DFT results

BaSrAl4S4Se4 (C222), at 4 gigapascals; DFT-PBEsol (remark: without LO-TO splitting); highest-frequency Γ mode without LO–TO splitting 494 cm^-1
Ru2Al3 (I4/mmm), [100]–[001] shear strain: +1.12%; hybrid DFT (HSE06); calculated bandgap energy 0.00 eV
Ti3Mn3Ir2RhSn3 (Imm2); hybrid DFT (HSE06); enthalpy of formation -0.28 eV/atom
Bi2Si2O7 (C2/m); r2SCAN+D3(BJ)-ATM; hole effective mass (harmonic mean over directions) 0.940 m_0
Mg3Nb2O8 (R-3m); RPA@r2SCAN; enthalpy of formation -2.87 eV/atom
Ba2GaSi3 (Pmm2); HISS+SOC; density of electronic states g(E) within roughly 0.2 eV on either side of the Fermi level 0.346 states/eV per atom
Cr2RhAu5 (I4/mmm); rVV10; density of electronic states g(E) within roughly 0.2 eV on either side of the Fermi level 0.685 states/eV per atom; spin polarization near the Fermi level 74.65 %; largest atomic spin magnetic moment 3.577 μ_B
Ti2H (C2/m); r2SCAN+SOC (remark: doubtful: it includes the strain energy of another functional's geometry); enthalpy of formation -0.23 eV/atom
Sr2PbSiCl2 (C2/c); DFT (r2SCAN); average distance from Sr to its 6 nearest neighbors 3.077 angstrom; average distance from Pb to its 6 nearest neighbors 3.414 angstrom
Ru3Al5 (P-6m2); hybrid DFT (HSE06); lowest zone-centre optic mode frequency (negative when imaginary) 57.22 cm^-1
Fe2Pd4CuPt (Cmmm), at 8 gigapascals; MACE-MPA-0 (machine-learned potential); lowest zone-centre optic mode frequency (negative when imaginary) 52.05 cm^-1
Al2ZnGeO6 (R3); optB86b-vdW; calculated bandgap energy 3.41 eV
ScInS3 (P21/m); PET-MAD-S 1.6+D3(BJ) (machine-learned potential); enthalpy of formation -1.54 eV/atom
GaAlN2 (R3m), at 6 gigapascals; PBEsol on HSE06 bands+SOC; directionally averaged electron mobility at room temperature 1247 cm²/Vs; basal-plane component of the electron mobility tensor at room temperature 1226 cm²/Vs; electron mobility (∥ c, 300 K) 1290 cm²/Vs; direction-averaged hole drift mobility at room temperature 66.40 cm²/Vs; basal-plane μ_p at room temperature 90.94 cm²/Vs; vs observed: Al0.5Ga0.5N (alloy, P63mc): electron mobility 74 cm²/(V s) (film, 4.4e+18 carriers per cm³, n-type, Si-In co-doped), electron mobility 33.6 cm²/(V s) (film, doped, 1.4e+18 carriers per cm³, 295 K, Hall mobility, van der Pauw Hall effect); Al0.5Ga0.5N (alloy, wurtzite, P63mc): hole mobility 2.7 cm²/(V s) (film, 2.2e+17 carriers per cm³, p-type, Mg-doped, on AlN/sapphire template)
SnS2 (Fd-3m); DD-r2SCANH; calculated E_g^dir 2.541 eV; vs observed: SnS2 (CdI2 type, P-3m1): smallest direct gap 2.88 eV (single crystal, forbidden direct transitions, optical absorption)
Sr2Cu (I4/mcm); DFT (r2SCAN); crystallographic density D_x 3.719 g/cm3; mean NN distance 3.335 angstrom; cell parameter a 7.685 angstrom; cell parameter along the c axis 7.222 angstrom; mean distance d_avg of the 10 nearest atoms from the Cu site 3.391 angstrom
pyrite-type SiN2, +2.4% (001) biaxial strain; DFT (r2SCAN); crystallographic density D_x 4.094 g/cm3; mean NN distance 1.616 angstrom; shortest center-to-vertex distance in the N coordination polyhedron 1.484 angstrom; d_max from N to its first coordination shell 1.484 angstrom; strain along the (001) plane normal -0.837 %
In3NPAs (P3m1), at 2 GPa; hybrid DFT (HSE06); calculated bandgap energy 0.00 eV
NaLiSrBr4 (Cm), at 4 gigapascals; DFT (r2SCAN) (remark: without LO-TO splitting); highest-frequency Γ mode without LO–TO splitting 275 cm^-1
W3Cu (Immm); hybrid DFT (HSE06); density of electronic states g(E) within roughly 0.2 eV on either side of the Fermi level 0.546 states/eV per atom; average Fermi velocity 4.591 10⁵ m/s
TlPF4 (C2); DFT-PBEsol; orientationally averaged electronic relative permittivity ε_r,∞ 2.650; directionally averaged long-wavelength refractive index 1.628
InGa6P7 (I-4m2); BEEF-vdW; mean atomic volume 21.8 Å³/atom
YSc2AlN4 (Pmmm); PET-OMAD-S (machine-learned potential); bulk elastic modulus 196 GPa
CaZn3Au4 (P4/mmm); HISS+SOC; calculated bandgap energy 0.00 eV
Cu2HgTiSSe3 (Cm); DFT-PBEsol; mean atomic volume 21.9 Å³/atom
CsVS2 (C2/c), -1% uniaxial strain along [010]; SevenNet-l3i5 (machine-learned potential); mean atomic volume 31.9 Å³/atom
calcium peroxide (Pna2_1), -3% (001) biaxial strain, out-of-plane dimension fixed; vdW-DF-cx; energy relative to the unstrained structure 17.58 meV per atom; mean in-plane stress (negative in compression) -7.590 GPa
β-gold monoselenide (C2/m), uniaxial [001] strain of +0.5%; r2SCAN+D3(BJ); density of electronic states g(E) within roughly 0.2 eV on either side of the Fermi level 0.050 states/eV per atom
Rb4TeHI (I4mm); DFT-PBEsol; bulk elastic modulus 12 GPa
KCoO2 (P4/nmm), -2% (001) biaxial strain; DFT (r2SCAN) (remark: not the ground state; without LO-TO splitting); highest-frequency Γ mode without LO–TO splitting 778 cm^-1
Co7Ga (Fm-3m); DFT (r2SCAN); cell parameter a 7.100 angstrom; crystallographic density D_x 8.952 g/cm3; mean NN distance 2.510 angstrom
Hg3ZnTe4 (Amm2), at 2 GPa; SOGGA11; mean atomic volume 34.5 Å³/atom